DFT results

compound, space group, system, method, remark, result, observed
AuInO2, R-3m, -, optB86b-vdW, -, electronic density of states near the Fermi level (within about 0.4 eV) 0.179 states/eV per atom, -
B1 InN, -, "(110) slab, 6.7 Å film", DFT (PBE), -, E_vac − EF 4.55 eV, -
wurtzite InP, -, "Ge-for-In substitution, 1 in 18", r2SCAN+rVV10, doubtful, total magnetic moment per cell 0.250 μB; largest on-site spin moment 0.028 μB, -
alpha-SnO, P4/nmm, "neutral H interstitial, 32-atom cell, Sn-rich", vdW-DF-C09, doubtful: it includes the strain energy of another functional's geometry, formation energy 1.16 eV, -
Na4HgP2, #166, "neutral P self-interstitial, 28-atom cell, from the pure elements", DFT-LDA, doubtful: it includes the strain energy of another functional's geometry, formation energy 1.07 eV, -
GaAl2As3, #44, "(010) slab, 12.1 Å film", PET-OMat-S (machine-learned potential), -, specific surface energy 0.72 J/m^2, -
stishovite (SiO2), #136, -, r2SCAN meta-GGA, -, V/N 7.8 Å³ per atom, volume = 7.77 Å³/atom (diffraction)
TiMoS2Se2, P3m1, "neutral Se-on-S antisite (next to 3 Mo), 24-atom cell", r2SCAN meta-GGA, -, electronic density of states near the Fermi level (within about 0.4 eV) 0.233 states/eV per atom, -
TaWTiN3, #143, "neutral missing W atom, 36-atom cell", DFT (PBEsol), -, average outward displacement of the defect's nearest neighbors 0.075 angstrom; maximum change in position of a host atom 0.087 angstrom, -
PtNiGeSi, #31, "(100) slab, 5.2 Å film", RPBE, -, electronic density of states near the Fermi level (within about 0.2 eV) 0.457 states/eV per atom, -
In4GaP5, Imm2, -, PET-OMat-S (machine-learned potential), -, elastic Debye temperature θD 308.5 K, -
TaNbC2, #187, -, DFT (PBE), -, unit-cell edge length a 3.054 angstrom; length of lattice vector c 5.759 angstrom, -
GaAl5P3Sb3, #1, "neutral missing Al atom (site 3 of 5), 24-atom cell, from the pure elements", PET-MAD-S 1.6 (machine-learned potential), -, formation energy 2.27 eV, -
Ta4NbC5, -, "(100) film, about 9 Å thick ({211} on the underlying cubic axes), with Ti for the outermost Ta", DFT (PBE), -, calculated electronic band gap 0.00 eV, -
Fe3SSe2, #156, -, PBE+D3(BJ), -, V/N 17.1 Å³ per atom, -
VNbS4, #65, -, DFT (PBEsol), -, V/N 18.2 Å³ per atom, -